First-principles data

Compound & Symmetry & Case & Method & Remark & Result & lab value \\
\hline
In3AlAs4 & P-43m & - & r2SCAN+rVV10 & - & energy of formation -0.41 eV per atom & - \\
Al2 Pd1 Rh1 & Pmma & - & r2SCAN meta-GGA & - & density 7.97 g/cm³; energy above competing phases 41 meV/atom; cohesive energy 5.19 eV/atom; states at Fermi level 0.32 per eV per atom & - \\
Ca9 In10 O48 Si12 & F222 & - & HSE06 hybrid DFT & - & calculated least direct gap 4.41 eV & - \\
rhenium dioxide & Pbcn & (001) surface plane & r2SCAN meta-GGA & - & surface energy 2.12 J/m² & - \\
Cs1 Ga1 Hf1 Si9 Te2 Ti4 Zr1 & Pmmm & - & r2SCAN+rVV10 & - & volume 17.9 Å³ per atom & - \\
ordered In2Se2.5S0.5 & I-4m2 & - & r2SCAN+rVV10 & - & volume 26.4 Å³ per atom & - \\
Al7 Ga1 La7 O24 Pb1 & P1 & (1-10) surface plane & r2SCAN meta-GGA & may be polar & surface energy 1.42 J/m² & - \\
CsNaHf2Ta32Bi4 & P4mm & - & r2SCAN+rVV10 & - & density 14.68 g/cm³; energy above competing phases 55 meV/atom; cohesive energy 7.33 eV/atom; states at Fermi level 1.09 per eV per atom & - \\
B31 Co32 Ir1 & Cm & - & r2SCAN meta-GGA & - & shear modulus 117 GPa; Young's modulus 310 GPa & - \\
Ag1 Rh1 S2 & R-3m & - & HSE06 hybrid DFT & - & calculated band gap 1.61 eV & - \\
O48 Pb15 Po1 Zr16 & P1 & - & r2SCAN meta-GGA & - & volume 14.6 Å³ per atom & - \\
Rb16W7O29 & P1 & - & r2SCAN meta-GGA & - & energy of formation -2.27 eV per atom & - \\
Ca2NiAlO5 & Ima2 & - & r2SCAN meta-GGA & - & net moment 0.11 μB per atom & - \\
Cu1 I4 Lu1 & P-3 & - & HSE06 hybrid DFT & - & volume 41.4 Å³ per atom & - \\
Hf1 N2 Tm1 & R-3m & - & r2SCAN, from the Fermi surface & - & mean plasma frequency 6.54 eV & - \\
tungsten sulfoselenide & R3m & - & HSE06 hybrid DFT & - & calculated band gap 1.41 eV & WSeS (R3m): optical gap 1.77 eV (film, 1 layer, 295 K, micro-photoluminescence peak) \\
ZrTi5N5 & Cm & - & r2SCAN meta-GGA & - & shear modulus 150 GPa; Young's modulus 371 GPa & - \\
Cu2 La4 Te3 & C2/m & - & r2SCAN meta-GGA & - & calculated band gap 0.00 eV & - \\
Pd6Zn2Si & P-62m & - & r2SCAN meta-GGA & - & density 10.29 g/cm³; energy above competing phases 41 meV/atom; cohesive energy 4.10 eV/atom; states at Fermi level 0.36 per eV per atom & - \\
Sc3CrO6 & R-3 & (11-23) surface & r2SCAN meta-GGA & may be polar & surface energy 1.60 J/m² & - \\
K1 Li1 Sc2 Te4 & R-3m & - & r2SCAN+rVV10 & - & net moment 0.00 μB per atom & - \\
hexagonal gallium(II) sulfide & - & - & an optimally tuned hybrid (PBE-based) & - & tuned share of exact exchange at short range 27.4 %; spread of the Wannier function that it's tuned on 2.17 Å² & - \\
Be1 Zn3 & P63/mmc & - & r2SCAN+rVV10 & - & net moment 0.00 μB per atom & - \\
Co1 Ge1 Te1 & Pbca & (010) surface plane & RPBE & - & adsorption energy of C by RPBE 3.68 eV; adsorption energy of CH3 by RPBE 0.44 eV; adsorption energy of C less that of CH3 by RPBE 3.24 eV & - \\
nitric acid monohydrate & R3 & element: N & r2SCAN, initial state alone & - & mean initial-state estimate of the N 1s binding energy 401.38 eV; range of the initial-state estimates of N 1s over the sites 0.00 eV & - \\
F1 Mg1 O4 Si1 Y1 & C2/c & - & a hybrid's calculation of manganese's light (HSE06 ΔSCF on r2SCAN+U's structure, scaled to measurement) & - & energy of Mn²⁺'s emission 1.76 eV & - \\
Pb3 S1 Se2 & Pnma & - & r2SCAN+rVV10 & - & energy of formation -0.67 eV per atom & - \\
ordered InAs0.25P0.75 & I-42m & interstitial hydrogen & a hydrogen-like model (on r2SCAN's band mass) & a hydrogen-like estimate & defect's donor level, below the conduction-band bottom 0.01 eV; defect's deepest level, from the nearer band edge 0.01 eV & - \\
Bi1 Cu3 Hf4 & Cmcm & spin-unpolarized & r2SCAN meta-GGA & - & energy of formation -0.16 eV per atom & - \\
Cd2O(OH)F & R-3m & - & HSE06+D3 & - & energy of formation -1.35 eV per atom & - \\
Re1 S35 W18 & P3m1 & - & r2SCAN+rVV10 & - & volume 17.9 Å³ per atom & - \\
C1 N3 Ti5 & R3 & - & DFT (PBEsol) & - & net moment 0.00 μB per atom & - \\